Simulation summary

DFT (LDA) predicts that ordered In0.5Al0.5P (No. 115) ((110) plane strained biaxially by +1.5%) has an average volume per atom of 22 Å3/atom.

DFT (LDA) predicts that IrTa (No. 123) has an elastic constant C13 of 246.0 GPa, an elastic constant C33 of 536.8 GPa, an elastic constant C44 of 162.4 GPa, a ν_VRH of 0.328, a longitudinal wave velocity of the polycrystalline aggregate of 4.921 km s⁻¹ and an aggregate shear-wave velocity VS of 2.492 km s⁻¹.

DFT-PBEsol gives CdP4Si2Zn (No. 82) an elastic constant C13 of 67.65 GPa, an elastic constant C33 of 125.2 GPa, an elastic constant C44 of 61.71 GPa, a ν_VRH of 0.272, a longitudinal wave velocity of the polycrystalline aggregate of 6.317 km s⁻¹ and an aggregate shear-wave velocity VS of 3.537 km s⁻¹.

mBEEF predicts that Al3In2P2Sb3 (No. 160) (at p = 2 GPa) has a calculated energy band gap of 0.3 eV.

DFT-r2SCAN gives Ti10CdIn (C2/m) (-2% uniaxial strain along [100]) a density of states within about 0.4 eV of the Fermi energy of 1.233 states/eV per atom, a strain energy Es of 1.524 meV per atom and a uniaxial stress σ (positive in tension) of -1.194 GPa.

optB88-vdW gives Mo2PtTi (No. 40) a density of states within about 0.2 eV of the Fermi energy of 1.022 states/eV per atom.

Stillinger-Weber (force field) gives Cd4SSe2Te (No. 115) (at p = 4 GPa) an average volume per atom of 26 Å3/atom.

SevenNet-0+D3(BJ) (machine-learned potential) predicts that TiSnPtS6 (R3) (remark: doubtful: it relaxed to a cell whose proportions differ from the given one's by over 8%) has a G_VRH of 13.09 GPa, a VRH-averaged elastic modulus E of 35.68 GPa, an elastic constant C11 of 103.4 GPa, an elastic constant C12 of 42.99 GPa, an elastic constant C13 of 25.40 GPa and an elastic constant C33 of 43.09 GPa.

DFT-PBEsol predicts that Cl2CrF4W (No. 12) has a net magnetization of 0.2 μB/atom.

SCAN predicts that BaMgPt2Si (No. 119) has a formation energy from the elements of -0.9 eV atom⁻¹.

DFT (LDA) predicts that S2SeSr5Te2 (No. 12) (remark: doubtful: it includes the strain energy of another functional's geometry) has a formation energy from the elements of -2.0 eV atom⁻¹.

r2SCAN+SOC predicts that eta-AuSn4 (No. 68) has an average volume per atom of 25 Å3/atom. As measured, AuSn4 (Aea2) has a volume of 24.84 Å³/atom (diffraction).